DFT results

According to PBEsol, ordered Hf0.75Zr0.25O2 (P-4m2, no. 115) ((100) in-plane biaxial strain of +3%, no out-of-plane cell relaxation) has a strain energy per atom of 22.27 meV/atom and a mean biaxial stress (tension positive) of 10.29 GPa.

At the PBEsol level, ZrSiO4 (I-4m2, no. 119) shows a bulk modulus B_0 of 202 GPa. In the lab, ZrSiO4 (zircon, I41/amd) shows a bulk modulus of 233.3 GPa (293 K, resonant ultrasound spectroscopy).

According to PET-OMat-S (machine-learned potential), CsCuCl3 (Pm-3m) has a ΔE_f of -1.26 eV per atom.

According to PBE+D3(BJ), ordered W0.25Mo0.75S2 (P-6m2, no. 187) (-1% (0001) biaxial strain) has a computed minimum direct energy gap of 1.700 eV.

According to PBE0@PBE, LuCs3Cl3Br3 (R3m, no. 160) has a computed minimum direct energy gap of 6.343 eV.

According to LAK, CoPdF4 (Cmmm) (remark: doubtful: it includes the strain energy of another functional's geometry) has a ΔE_f of -1.90 eV per atom.

At the PBE level, Al4HfBa (F-43m, no. 216) (-1% (111) biaxial strain) shows an a-axis length of 7.959 Å, a ρ_calc of 5.584 g/cm^3, an average nearest-neighbor distance ⟨d_NN⟩ of 2.953 Å, a shortest Al–X distance (X in the first shell) of 2.785 Å, a largest Al–ligand distance in the first coordination shell of 2.855 Å and a strain along the (111) plane normal of 1.012 %.

At the PBEsol level, Al4Ga2PAs5 (P3m1, no. 156) (sheared by +3.6% between the [0001] and [1-100] axes) shows a strain energy per atom of 2.966 meV/atom and a shearing stress of 1.175 GPa.

According to SevenNet-0 (machine-learned potential), CdMgNF (P3m1, no. 156) has a G_Hill of 19.64 GPa, a Hill Young's modulus E_H of 53.66 GPa, an elastic tensor component C11 of 95.70 GPa, an elastic tensor component C12 of 60.91 GPa, an elastic tensor component C13 of 44.21 GPa and an elastic tensor component C33 of 110.3 GPa.

At the r²SCAN level, ordered HgS0.5Te0.5 (P4/nmm, no. 129) (under 3 GPa pressure) shows a DOS within ~0.2 eV of E_F of 0.465 states/eV per atom.

At the LDA level, GeSiCSn (P-4m2, no. 115) shows a mean atomic volume of 17.4 Å3/atom.

At the PBE level, a 2D form of GaAl2InSe6 (+2.4% equibiaxial in-plane strain) (remark: doubtful) shows an ionisation energy of 5.97 eV.